Simulation summary

PBE predicts that rhombohedral Sr2Cl2BrI (R3m) (+3.6% biaxial (0001) strain at constant perpendicular cell length) has a nearest-neighbor distance averaged over all atoms of 3.125 Å, a shortest Cl–X distance (X in the first shell) of 3.013 Å and a longest Cl bond length in the first coordination shell of 3.015 Å.

optB88-vdW gives monoclinic cadmium zinc niobium sulfide (CdZnNb2S7) (C2) (biaxially strained by -1.5% in the (001) plane) a harmonic mean of the directional hole effective masses of 0.495 m_e.

PBE gives cubic Co (Im-3m) a density of electronic states g(E) within roughly 0.2 eV on either side of the Fermi level of 1.502 states/eV per atom, an average electron speed at the Fermi level of 3.203 10⁵ m/s, a spin polarisation in the vicinity of the Fermi level of -80.53 % and a maximum local spin moment of 1.765 μB. Measurements on Co (Im-3m) find an ordered moment of 1.7 μB (film, for Co).

PBEsol predicts that monoclinic intermetallic Fe2Ni (C2/m) (biaxially strained by +1% in the (001) plane) has a net magnetization of 1.82 Bohr magnetons per atom.

PBEsol gives monoclinic yttrium tantalum niobium oxide (Y2TaNbO8) (P2) a mean atomic volume of 12.0 Å^3/atom.

LDA predicts that hexagonal gallium aluminum nitride (GaAl2N3) (P63mc) has a mean atomic volume of 10.6 Å^3/atom.

PBE predicts that tetragonal strontium zirconium ruthenium oxide (Sr2ZrRuO6) (P4/mmm) has a mean atomic volume of 13.4 Å^3/atom.

PBE gives HfSiC2 (R3m) (+1.5% uniaxial strain along [1-100], other dimensions held) a harmonic mean of the directional hole effective masses of 1.088 m_e, an E_strained − E_unstrained of 2.505 meV atom⁻¹ and a uniaxial stress (tension positive) of 4.080 GPa.